CeRu2Si2 in I4/mmm | r2SCAN+rVV10 | theoretical band gap 0.00 eV; vs expt.: band gap 0 eV (a metal, no gap)
potassium aluminum telluride (KAlTe2) in I4/mcm, no. 140 | B3LYP | volume 35.4 Å³ per atom
gamma-ZrH in P42/mmc, (201) surface | DFT (r2SCAN) | surface energy 1.78 J/m²
La3SbN2 in C2/m | DFT (r2SCAN) | formation energy -1.27 eV per atom
YCu3Se3 in R-3 | hybrid DFT (HSE06) | birefringence at 193 nm on HSE06's bands 0.072 | refractive index at 193 nm on HSE06's bands 2.20
strontium indate (SrIn2O4) in Pnma, no. 62, (001) surface plane | DFT (r2SCAN) | surface energy 1.22 J/m²
praseodymium yttrium sulfide (PrY3S6) in P21/m, no. 11 | hybrid DFT (HSE06) (remark: 4f levels left out) | theoretical band gap 1.81 eV
Sc2BiO in P4/nmm | DFT (r2SCAN) | phonon-limited resistivity at 300 K along the best direction in r2SCAN 28.79 μΩ cm
HgZnSeS in R3m, no. 160, (01-18) surface plane | DFT (r2SCAN) | surface energy 0.22 J/m²
orthorhombic palladium monogermanide, (101) surface plane | DFT (r2SCAN) | work function 4.83 eV
TiRhSi in Pnma | DFT (r2SCAN) | volume 14.3 Å³ per atom
silver cadmium gallium sulfide (AgCd2GaS4) in I-42m, no. 121 | ensemble Monte Carlo (on r2SCAN's valleys corrected by HSE06) | fall of the electrons' velocity between the field of its maximum and twice that field 32 % | maximum drift velocity of electrons 1.91 10⁷ cm/s | mean velocity of electrons over their first 50 nm at 100 kV/cm 2.46 10⁷ cm/s | drift velocity of electrons at 100 kV/cm 1.46 10⁷ cm/s
gadolinium gallium sulfide (Gd3GaS6) in Cmc21, no. 36 | DFT (r2SCAN) | formation energy -1.99 eV per atom
MnSn3 in P-1 | r2SCAN, with independent particles | film's extinction coefficient k at 248 nm 2.83 | film's refractive index n at 248 nm 1.07
La3AlGe3 in Imm2 | DFT (r2SCAN) | volume 25.7 Å³ per atom
lanthanum copper selenide (LaCuSe2) in P21/c, no. 14 | DD-RSH-CAM with spin-orbit coupling | theoretical excess of the least direct gap over the band gap by DD-RSH-CAM 0.00 eV
calcium silver telluride (CaAg2Te2) in P-3m1, no. 164 | Boltzmann equation in r2SCAN | mean width of the phonons, as a share of their frequency, in r2SCAN at 300 K 20.1 %
AgCdAlTe3 in I-42d | DD-RSH-CAM with spin-orbit coupling | theoretical band gap 1.89 eV
mercury cadmium zinc telluride (Hg2Cd2ZnTe5) in C2, no. 5, temperature: 300, mass of: Hg, mass: 112.4 | Boltzmann equation in r2SCAN+rVV10, with Hg's mass set to 112.4 | share of the lattice thermal conductivity that is tunnelling between modes at 300 K by the Boltzmann equation in r2SCAN, with one element's mass changed 10.40 % | share of the heat-carrying phonons' scattering that is by four-phonon collisions at 300 K by the Boltzmann equation in r2SCAN, with one element's mass changed 33.5 % | free path beyond which half of the heat is carried at 300 K by the Boltzmann equation in r2SCAN, with one element's mass changed 69.3 nm | lattice thermal conductivity along a at 300 K by the Boltzmann equation in r2SCAN, with one element's mass changed 1.27 W/(m K) | lattice thermal conductivity along b at 300 K by the Boltzmann equation in r2SCAN, with one element's mass changed 1.22 W/(m K) | lattice thermal conductivity along c at 300 K by the Boltzmann equation in r2SCAN, with one element's mass changed 1.23 W/(m K)
yttrium indium nitride (Y3InN) in Pm-3m, no. 221, (110) surface plane | DFT (r2SCAN) | surface energy 1.46 J/m²
Ca5Si2N6 in C2/m, no. 12 | hybrid DFT (HSE06) | theoretical band gap 3.72 eV
CaZr(AsO4)2 in I-4m2 | hybrid DFT (HSE06) | volume 12.3 Å³ per atom
Mg2Ga2Te2Se3 in P-3m1, no. 164 | an optimally tuned hybrid (PBE-based, with a spin-orbit correction) | theoretical excess of the least direct gap over the band gap, by the optimally tuned hybrid 0.43 eV
orthorhombic barium metaniobate in C2221, no. 20, (130) surface plane | DFT (r2SCAN) | surface energy 1.00 J/m²
strontium silicide (Sr5Si7) in P-62m, no. 189 | r2SCAN+rVV10 | density 3.48 g/cm³ | energy above competing phases 18 meV/atom | cohesive energy 4.11 eV/atom | states at Fermi level 0.23 per eV per atom
strontium calcium oxide (Sr3CaO4) in Cmmm, no. 65 | DFT (r2SCAN) | volume 16.3 Å³ per atom
intermetallic Mg3Zn2Ga3 in Cmcm, no. 63, (001) surface plane | DFT (r2SCAN) | work function 4.03 eV
hafnium tantalum nitride (Hf3TaN2) in Cmcm, no. 63 | DFT (r2SCAN) | ratio of the second-greatest to the greatest of the three principal plasma energies 0.58 | share of sunlight that a flat surface absorbs 48 % | transmittance of daylight through a film 200 nm thick 0.00 % | plasmonic quality −ε1/ε2 at 555 nm 0.00 | reflectance at 555 nm 41 % | contrast of the reflectance between polarisations at 555 nm 5 points
gadolinium sesquichloride (Gd2Cl3) in C2/m, no. 12, temperature: 300 | hybrid DFT (HSE06) | share of the heat-carrying phonons' scattering that is by four-phonon collisions at 300 K by the Boltzmann equation in HSE06 8.5 % | free path beyond which half of the heat is carried at 300 K by the Boltzmann equation in HSE06 22.7 nm
Heusler Pd2ZrAl in Fm-3m, (111) surface | DFT (r2SCAN) | surface energy 1.68 J/m²
In4SbP3 in P-43m, temperature: 300, mass of: Sb, mass: 31.0 | Boltzmann equation in r2SCAN+rVV10, with Sb's mass set to 31 | share of the lattice thermal conductivity that is tunnelling between modes at 300 K by the Boltzmann equation in r2SCAN, with one element's mass changed 0.39 % | share of the heat-carrying phonons' scattering that is by four-phonon collisions at 300 K by the Boltzmann equation in r2SCAN, with one element's mass changed 25.5 % | free path beyond which half of the heat is carried at 300 K by the Boltzmann equation in r2SCAN, with one element's mass changed 334.1 nm | lattice thermal conductivity along a at 300 K by the Boltzmann equation in r2SCAN, with one element's mass changed 29.58 W/(m K) | lattice thermal conductivity along b at 300 K by the Boltzmann equation in r2SCAN, with one element's mass changed 29.58 W/(m K) | lattice thermal conductivity along c at 300 K by the Boltzmann equation in r2SCAN, with one element's mass changed 29.58 W/(m K)
calcium silver germanide (CaAg2Ge2) in I4/mmm, no. 139 | DFT (r2SCAN) | phonon-limited resistivity at 300 K along the best direction in r2SCAN, with any correction for spin-orbit coupling 8.46 μΩ cm